First-principles data

1. orthorhombic TiVO<sub>4</sub> (No. 65), (010) surface plane, 9.9 Å film: PBE WF 5.4 eV
2. monoclinic SrHf<sub>5</sub> (No. 10), (110) surface plane, 11.1 Å film: r2SCAN WF 2.9 eV
3. CsCl-type cobalt monosilicide (No. 221), (110) surface plane, 5.8 Å film: PBEsol WF 5.0 eV [measured: CoSi (P213): work function 4.87 eV (polycrystal)]
4. hexagonal TaNbC<sub>2</sub> (No. 187), (11-20) surface plane, 9.1 Å film: RPBE WF 3.4 eV
5. hexagonal Ni<sub>3</sub>Sn, (0001) surface plane, 8.4 Å film: LDA WF 5.0 eV
6. FeB-type titanium monosilicide (No. 62), (100) surface plane, 12.9 Å film: PBEsol WF 3.0 eV
7. C40 tantalum disilicide (No. 181), (0001) surface plane, 11.0 Å film: PBE WF 4.2 eV [measured: TaSi2 (P6222): work function 4.71 eV (298 K)]
8. WP, (100) film, about 9 Å thick, with C for the outermost P: PBE WF 5.0 eV
9. alpha-ZrSi (Pnma), (010) surface, 3.8 Å film: PW91 WF 3.9 eV
10. trigonal Fe<sub>2</sub>Ni (No. 164), (10-10) surface plane, 14.0 Å film: PBEsol WF 4.4 eV
11. trigonal TaMoCN (No. 156), (11-20) surface plane, 7.3 Å film: PBE WF 3.9 eV
12. rhombohedral GaAlPSb (No. 160), (11-20) surface plane, 6.1 Å film: PBE (remark: doubtful) WF 4.6 eV
13. monoclinic MoReSe<sub>4</sub> (No. 8), 2D sheet, 1 layer: PBE+D3(BJ) WF 4.3 eV
14. tetragonal PtGe<sub>4</sub> (No. 125), (101) surface plane, 3.8 Å film: PBEsol WF 4.4 eV
15. CsCl-type cobalt monoaluminide, (110) surface plane, 10.1 Å film: PBE WF 4.9 eV
16. orthorhombic carbon (No. 69), 2D sheet, 1 layer: LDA WF 4.6 eV [measured: C (graphene, P63/mmc): work function 4.34 eV (monolayer, film)]
17. NaHg, film with its surfaces parallel to the (001) planes, about 8 Å thick, with Pb for the outermost Hg: PBE WF 3.4 eV
18. SnGeBi<sub>4</sub>Se<sub>8</sub>, 2D sheet: PBEsol (remark: doubtful) WF 5.5 eV
19. CoFe (P-6m2), (11-20) surface, 7.4 Å film: PBEsol (remark: doubtful) WF 3.9 eV
20. WNbSi4, (001) film, about 12 Å thick: LDA WF 4.5 eV
21. tetragonal BaZn<sub>2</sub>Ga<sub>2</sub> (No. 129), (100) surface plane, 6.8 Å film: PBE WF 3.2 eV
22. niobium monohydride, film with its surfaces parallel to the (001) planes, about 8 Å thick, with Cl for the outermost H: PBEsol WF 4.2 eV
23. tetragonal LaPtGe (No. 109), (110) surface plane, 6.0 Å film: PBE WF 3.4 eV
24. monoclinic CoNiAl<sub>2</sub> (No. 4), (100) surface plane, 13.7 Å film: PBEsol WF 4.6 eV
25. tetragonal CaPd<sub>2</sub>As<sub>2</sub> (No. 139), (100) surface plane, 8.6 Å film: r²SCAN+rVV10 WF 4.2 eV
26. eta2-AlCu (C2/m), (100) surface, 15.9 Å film: r2SCAN WF 4.0 eV
27. RbCd4As3 (R-3m), (11-20) surface, 6.7 Å film: PBEsol WF 4.2 eV
28. zirconium(IV) molybdate, Nb substitutional on Mo (Nb<sub>Mo</sub>) in a sheet, 16.7% Nb: PBE (remark: doubtful: the cell's symmetry or starting geometry may have kept it from a lower structure) WF 8.6 eV
29. tetragonal Ni<sub>3</sub>AuIn<sub>2</sub> (No. 107), (100) surface plane, 3.9 Å film: PBEsol WF 4.6 eV
30. monoclinic PdSeS (No. 14), (010) surface plane, 11.5 Å film: PBEsol WF 4.8 eV
31. monoclinic Sn<sub>2</sub>Sb<sub>2</sub>SeTe<sub>4</sub> (No. 8), (010) surface plane, 9.1 Å film: r2SCAN WF 4.6 eV
32. orthorhombic TiTaSi<sub>4</sub> (No. 22), (110) surface plane, 8.3 Å film: rSCAN WF 4.3 eV